monoclinic ordered Hf0.25Ti0.75O2 in Pm, no. 6, +2% biaxial strain in (001), no Poisson relaxation; GFN1-xTB (tight binding) (remark: doubtful: it relaxed to a cell whose proportions differ from the given one's by over 8%); harmonic average of the effective mass of holes over crystal directions 1.668 m_e; strain energy per atom 6.930 meV per atom; average in-plane stress (tensile positive) 3.338 GPa
orthorhombic CN4TaTi4 in Imm2, no. 44; GGA-PBE; heat of formation -1.42 eV atom⁻¹
cadmium telluride CdTe, uniaxial [001] strain of +1.2%; GGA-PBEsol; lowest zone-center optical phonon frequency (negative if imaginary) 141.4 cm^-1
orthorhombic intermetallic Ag5InSn2 in Pmm2, no. 25, at 2 gigapascals; GGA-PBE; mean atomic volume 20.0 Å³ per atom
monoclinic ordered SnS1.25Se0.75 in Pm, no. 6; PBE+D3(BJ); mean atomic volume 23.7 Å³ per atom
rhombohedral intermetallic Y6Cr2PtAu9 in R-3, no. 148; GGA-PBE; mean atomic volume 21.2 Å³ per atom
tetragonal ordered BaZr0.5Ti0.5O3 in P4/mmm, no. 123; SCAN; computed E_g (direct) 2.454 eV
NbSi5C6 in P3m1; GGA-PBE; DOS near E_F (about ±0.4 eV) 0.201 states/eV per atom
monoclinic ordered AgGa0.5Al0.5O2 in C2/m, no. 12; GGA-PBEsol; average nearest-neighbor distance at the 6-coordinate Ag site 2.592 Å
trigonal ordered Sn0.5Ge0.5S0.5Se1.5 in P3m1, no. 156, uniaxial [1-100] strain of +2%; r²SCAN+D3(BJ); cell length a 3.720 Å; c 12.15 Å; density ρ 5.316 g/cm³; average nearest-neighbor distance 2.589 Å; distance from tin to the closest atom in its first coordination shell 2.575 Å; largest Sn–ligand distance in the first coordination shell 2.688 Å
cotunnite HfO2 in Pnma, at 3 GPa; GGA-PBEsol; electron effective mass 0.84 m_e
Hf4CrCN4 in R3m; SevenNet-l3i5 (machine-learned potential); second-order elastic constant C44 68.24 GPa; Poisson's ratio (Voigt–Reuss–Hill average) 0.361; longitudinal sound speed in the polycrystalline material 5.186 km/s; transverse acoustic velocity v_T in polycrystalline form 2.417 km/s; Debye temperature Θ_D from the average sound velocity 360.4 K
zinc-blende Sn0.5Ge0.5; SevenNet-l3i5 (machine-learned potential); heat of formation 0.01 eV atom⁻¹
orthorhombic iron tantalum oxide FeTaO4 in Cmm2, no. 35; LDA (remark: not the ground state; doubtful: it includes the strain energy of another functional's geometry); energy relative to the P21/c phase -16.18 meV per atom
rhombohedral ordered CdHf0.5Ti0.5O3 in R3, no. 146, +2% isotropic strain within the (0001) plane; GGA-PBEsol; mean atomic volume 12.1 Å³ per atom
trigonal bismuth lutetium oxide BiLuO3 in P3m1, no. 156; PBE+D3(BJ); heat of formation -2.32 eV atom⁻¹
3C-CSi in F-43m, no. 216, strained +3% in shear between [001] and [110]; GGA-PBE; static k value 10.4 [experimental value: unstrained CSi (F-43m): static permittivity 9.72]
V2Si3C5 in P3m1; revTPSS; DOS near E_F (about ±0.2 eV) 0.388 states/eV per atom
CsSnBrI2 perovskite in P4/mmm, +1.5% biaxial strain in the (001) plane, other dimensions held; rev-vdW-DF2 (remark: doubtful); strain energy per atom 2.872 meV per atom
tetragonal sodium aluminum telluride NaAlTe2 in I4/mcm, no. 140; GGA-PBEsol; mean atomic volume 27.8 Å³ per atom
CdZrBi2 in R-3m; GGA-PBEsol; mean atomic volume 27.2 Å³ per atom
tetragonal ordered Hf0.25Zr0.5Ti0.25Se2 in P-4m2, no. 115; PBEsol+U; mean atomic volume 22.7 Å³ per atom
bct Sn in I4/mmm; LDA+SOC; computed E_g 0.00 eV [experimental value: Sn (α, Fd-3m): band gap 0.0 eV (300 K)]
CuGaS2 in P3m1, -3% biaxial strain in the (0001) plane; GGA-PBEsol; cell length a 3.614 Å; c 6.249 Å; density ρ 4.637 g/cm³ [experimental value: unstrained CuGaS2 (chalcopyrite, I-42d): density 4.35 g/cm³]